Simulation summary

monoclinic Na$_{3}$Li$_{3}$Cl$_{4}$I$_{2}$ [No. 10], -3% equibiaxial strain in (100) by DFT-PBEsol → directionally averaged hole effective mass (harmonic mean) 0.590 m₀, strain energy E$_{s}$ 7.340 meV atom⁻¹, average of the two in-plane principal stresses (tension taken as positive) -1.650 GPa
moschelite (HgI) [No. 139], at 2 GPa by vdW-DF-cx → directionally averaged hole effective mass (harmonic mean) 0.389 m₀
trigonal Sc$_{2}$InN$_{3}$ [No. 164], +3.6% shear, axes [0001] and [1$\bar{1}$00] by DFT-PBE → directionally averaged hole effective mass (harmonic mean) 0.417 m₀, strain energy E$_{s}$ 5.275 meV atom⁻¹, shear stress component 3.927 GPa
monoclinic SnWO$_{5}$ [No. 7] by DFT-PBE (remark: doubtful) → directionally averaged hole effective mass (harmonic mean) 2.463 m₀
alpha-NaOH [Cmcm] by DFT-PBE (remark: doubtful) → directionally averaged hole effective mass (harmonic mean) 1.483 m₀
orthorhombic Sc$_{2}$ZrHfO$_{7}$ [No. 36] by DFT-PBE → directionally averaged hole effective mass (harmonic mean) 1.536 m₀
high quartz (SiO$_{2}$) by DFT-PBE (remark: doubtful) → directionally averaged hole effective mass (harmonic mean) 2.843 m₀
rhombohedral Na$_{2}$HfMoO$_{6}$ [No. 146] by DFT-PBE (remark: doubtful) → directionally averaged hole effective mass (harmonic mean) 3.202 m₀
monoclinic Sn$_{3}$GeSi$_{2}$N$_{8}$ [No. 6] by RPBE (remark: doubtful) → directionally averaged hole effective mass (harmonic mean) 1.614 m₀
monoclinic La$_{4}$CuAlO$_{8}$ [No. 12], +2.4% equibiaxial strain in (010) by DFT-PBEsol (remark: doubtful) → directionally averaged hole effective mass (harmonic mean) 2.536 m₀
Ge3SiO8 [C2], +2% biaxial strain in the (001) plane, other dimensions held by DFT-r2SCAN → directionally averaged hole effective mass (harmonic mean) 2.832 m₀, strain energy E$_{s}$ 0.967 meV atom⁻¹, average of the two in-plane principal stresses (tension taken as positive) 0.947 GPa
rhombohedral Ge$_{5}$Si$_{9}$ [No. 160], +0.75% [0001] uniaxial strain by GFN1-xTB (tight binding) → directionally averaged hole effective mass (harmonic mean) 0.227 m₀, strain energy E$_{s}$ 0.510 meV atom⁻¹, uniaxial tensile stress (negative in compression) 0.958 GPa
tetragonal Ba$_{2}$ZrSnO$_{6}$ [No. 123], -3% strain along [001], no Poisson relaxation by DFT-PBEsol (remark: doubtful) → directionally averaged hole effective mass (harmonic mean) 1.065 m₀, strain energy E$_{s}$ 14.22 meV atom⁻¹
orthorhombic CaBr$_{2}$, -1% [010] uniaxial strain by DFT-PBE (remark: doubtful) → directionally averaged hole effective mass (harmonic mean) 0.900 m₀
tetragonal Pb$_{2}$ZrTiO$_{6}$ [No. 99], -3% biaxial (001) strain at constant perpendicular cell length by DFT-PBEsol → directionally averaged hole effective mass (harmonic mean) 0.446 m₀, strain energy E$_{s}$ 26.75 meV atom⁻¹, average of the two in-plane principal stresses (tension taken as positive) -11.39 GPa
rhombohedral Li$_{2}$SnTeO$_{6}$ [No. 146] by DFT-PBE (remark: doubtful) → directionally averaged hole effective mass (harmonic mean) 2.586 m₀
monoclinic NiWO$_{4}$, +2.4% strain along [100], no Poisson relaxation by DFT-PBE → directionally averaged hole effective mass (harmonic mean) 2.571 m₀, highest spin magnetic moment among all atomic sites 1.568 μ_B, strain energy E$_{s}$ 3.637 meV atom⁻¹, uniaxial tensile stress (negative in compression) 4.865 GPa; vs experiment: NiWO4 (P2/c): ordered moment 2.25 μB (for Ni, by neutron diffraction, on a single crystal)
AlInO3 [R3c], at 10 GPa by DFT-PBE → directionally averaged hole effective mass (harmonic mean) 2.796 m₀
orthorhombic Y$_{2}$GaAlN$_{4}$ [No. 25] by DFT-PBE → directionally averaged hole effective mass (harmonic mean) 0.483 m₀
monoclinic ordered Ge$_{1.5}$Si$_{1.5}$N$_{4}$ [No. 9], at 10 GPa by DFT-r2SCAN (remark: doubtful) → directionally averaged hole effective mass (harmonic mean) 1.368 m₀
W$_{2}$MoS$_{6}$, two-dimensional structure by GLLB-SC → directionally averaged hole effective mass (harmonic mean) 0.451 m₀
monoclinic TaNbV$_{2}$O$_{10}$ [No. 6] by RPBE+U → directionally averaged hole effective mass (harmonic mean) 2.659 m₀
monoclinic HfPtS$_{4}$ [No. 10], -3% [001] uniaxial strain by PBE+D3(BJ) → directionally averaged hole effective mass (harmonic mean) 0.530 m₀, strain energy E$_{s}$ 5.533 meV atom⁻¹, uniaxial tensile stress (negative in compression) -2.892 GPa
trigonal Ca$_{2}$BiCl [No. 156] by WC (remark: doubtful) → directionally averaged hole effective mass (harmonic mean) 0.653 m₀
HfZr3O8 [Amm2] by vdW-DF-cx (remark: doubtful) → directionally averaged hole effective mass (harmonic mean) 1.570 m₀
orthorhombic Y$_{2}$Se$_{2}$HI [No. 25] by DFT-PBE (remark: doubtful: the gap is so narrow that the bands may be inverted) → directionally averaged hole effective mass (harmonic mean) 1.209 m₀
rhombohedral ScInAl$_{2}$O$_{6}$ [No. 146], -1.5% [0001] uniaxial strain by DFT-PBE (remark: doubtful) → directionally averaged hole effective mass (harmonic mean) 1.062 m₀
monoclinic MoSeTe [No. 6], +0.8% equibiaxial strain in (001) by vdW-DF-C09 → directionally averaged hole effective mass (harmonic mean) 1.446 m₀, strain energy E$_{s}$ 1.617 meV atom⁻¹, average of the two in-plane principal stresses (tension taken as positive) 1.339 GPa
monoclinic HfGe$_{2}$Si$_{3}$N$_{8}$ [No. 8], +2.4% [001] uniaxial strain by DFT-PBEsol (remark: doubtful) → directionally averaged hole effective mass (harmonic mean) 0.816 m₀
cubic Li$_{3}$SbS$_{4}$ [No. 217] by DFT-PBEsol → directionally averaged hole effective mass (harmonic mean) 0.669 m₀
monoclinic YSc$_{2}$GaN$_{4}$ [No. 8] by DFT-PBEsol → directionally averaged hole effective mass (harmonic mean) 0.493 m₀
monoclinic InTeI [No. 14], at the lattice parameters of AuTeI by r2SCAN+D3(BJ) → directionally averaged hole effective mass (harmonic mean) 0.532 m₀